{"compound": "Rh2PtGa", "space_group": "P4/mmm", "method": "r²SCAN+SOC", "formation energy [eV per atom]": -0.35}
{"compound": "tetragonal PbTiO3", "space_group": "P4mm", "system": "+1% biaxial strain in the (110) plane", "method": "DFT-r2SCAN", "volume [Å³ per atom]": 13.5, "expt.": "unstrained PbTiO3 (P4mm): volume 12.66 Å³/atom (90 K, diffraction)"}
{"compound": "BSe", "space_group": "R-3m", "system": "at 1.5 GPa", "method": "HSE06+D3(BJ)", "computed band gap [eV]": 2.28}
{"compound": "BeCuAuSiSe4", "space_group": "I-4", "method": "SCAN", "volume [Å³ per atom]": 20.8}
{"compound": "SnO2", "space_group": "Pnma", "system": "on the lattice of TiO2", "method": "DD-PBE0", "computed smallest direct gap [eV]": 4.914, "expt.": "SnO2 (P42/mnm): band gap 3.6 eV (n-type)"}
{"compound": "HfRh2Zn", "space_group": "P4/mmm", "method": "DFT-PBEsol", "phonon-limited resistivity at 300 K [μΩ cm]": 11.8}
{"compound": "A15 W", "system": "-2.4% biaxial strain in the (110) plane", "method": "DFT-r2SCAN", "volume [Å³ per atom]": 15.7, "expt.": "unstrained W (Pm-3n): volume 16.42 Å³/atom (diffraction)"}
{"compound": "Ga4NPSbAs", "space_group": "I-4", "method": "DFT-PBEsol", "remark": "doubtful", "hole mass (harmonic mean over directions) [m_e]": 0.172}